skutterudite cobalt triarsenide / RPBE / atomic volume 18 Å^3/atom; vs observed: volume 17.26 Å³/atom (diffraction)
KF [Fm-3m] / hybrid DFT (HSE06) / compression modulus 32 GPa; vs observed: bulk modulus 30.22 GPa (298 K, isothermal)
tetragonal NdAlGe [I41md] / vdW-DF2 / a 4.404 angstrom / lattice parameter c 14.901 angstrom; vs observed: a = 4.226, c = 14.604 Å (tetragonal LaPtSi type, 20 K, neutron powder diffraction)
Tl2S [R3], on the r2SCAN+rVV10 structure / G0W0 from r2SCAN / computed smallest direct gap 1.70 eV; vs observed: band gap 1.12 eV (anti-CdI2-type superstructure, optical absorption)
pyrochlore ytterbium titanate / DFT (PBE) / a 10.118 angstrom; vs observed: a = 10.03 Å (pyrochlore)
hexagonal IrSi3 (iridium trisilicide) [P63mc] / AM05 / magnetic moment 0.0 μB per atom
RbPb2Cl5 [P21/c] / MS2 / a 8.973 angstrom / cell length b 8.032 angstrom / lattice parameter c 12.596 angstrom / β angle 90.17 deg
monoclinic B4C (boron carbide) [Cm] / DFT (r2SCAN) / compression modulus 246 GPa; vs observed: B4C (R-3m): bulk modulus 248 GPa
orthorhombic BiTaO4 (bismuth tantalate) [Pnna] / SCAN / a 5.661 angstrom / cell length b 11.731 angstrom / lattice parameter c 4.977 angstrom; vs observed: a = 5.638, b = 11.773, c = 4.961 Å (diffraction, on the paper's own axes)
rock-salt sodium hydride / hybrid DFT (HSE06) / computed bandgap 4.8 eV
SmAlO3 [Pnma] / DFT (r2SCAN) / atomic volume 10 Å^3/atom; vs observed: volume 10.46 Å³/atom (diffraction)
rhombohedral bismuth telluride / r2SCAN+D4 / a 4.400 angstrom / lattice parameter c 31.706 angstrom; vs observed: a = 4.37, c = 30.42 Å (C33)
rock-salt yttrium monosulfide / HSE06+D3 / compression modulus 112 GPa; vs observed: bulk modulus 93 GPa
CdSc2S4 thiospinel / r2SCAN0 / computed bandgap 2.9 eV; vs observed: band gap 2.3 eV (spinel)
filled skutterudite LaFe4Sb12 / RPBE / sound velocity, longitudinal 4.48 km/s / shear sound velocity 2.67 km/s / T_Debye 306 K; vs observed: longitudinal speed of sound 4.6 km/s (skutterudite, 298 K, 99% dense), transverse speed of sound 2.71 km/s (skutterudite, 298 K, 99% dense), Debye temperature 314 K (polycrystal, calorimetric, relaxation calorimetry)
rhombohedral TlBiS2 (thallium bismuth sulfide) [R-3m] / r2SCAN+D3 / formation energy per atom -0.5 eV/atom